Calculated properties

Pd₂Fe₅Cr [#139] was studied in rVV10 (remark: doubtful), where its V/N equals 12.7 Å^3/atom.
RbAgC2 [P4/mmm] was studied in PET-MAD-S 1.6+D3(BJ) (machine-learned potential), where its V/N equals 26.0 Å^3/atom.
SnSiN₂ [#187] was studied in r2SCAN+D3(BJ), where its V/N equals 14.1 Å^3/atom.
Mg2TiO4 [I4/mmm] was studied in DFT (r2SCAN), where its V/N equals 11.1 Å^3/atom.
GaHg₂AgTe₄ [#121] (biaxially strained by -1.5% in the (001) plane) was studied in mBEEF, where its V/N equals 32.2 Å^3/atom.
Within PET-OMAD-S+D3(BJ) (machine-learned potential), C₁₀H₁₂O₈ [#2] (P = 1 GPa) is found to have a V/N of 8.8 Å^3/atom. Experiment gives C10H12O8 (P-1) at ambient pressure a volume of 9.75 Å³/atom (110 K, diffraction).
Within DFT (r2SCAN), NbLu₂LiO₆ [#14] (biaxially strained by +0.8% in the (010) plane) is found to have a V/N of 11.7 Å^3/atom.
alpha-CF4 [C2/c] (at 3 GPa) was studied in r2SCAN+D3(BJ), where its V/N equals 10.4 Å^3/atom. Experimentally, CF4 (C2/c) at ambient pressure has a volume of 13.28 Å³/atom (diffraction).
CsNa2AsO4 [I-42m] was studied in PET-MAD-S 1.6 (machine-learned potential), where its V/N equals 16.6 Å^3/atom.
In₅Sc₃ [#65] was studied in MACE-MPA-0 (machine-learned potential), where its V/N equals 23.1 Å^3/atom.
Within DFT-PBEsol, antiperovskite Co₃FeN (+1.2% uniaxial deformation along [110]) is found to have a V/N of 10.1 Å^3/atom.
Within rVV10, carbon bisulfide (CS₂) [#60] is found to have a V/N of 25.3 Å^3/atom.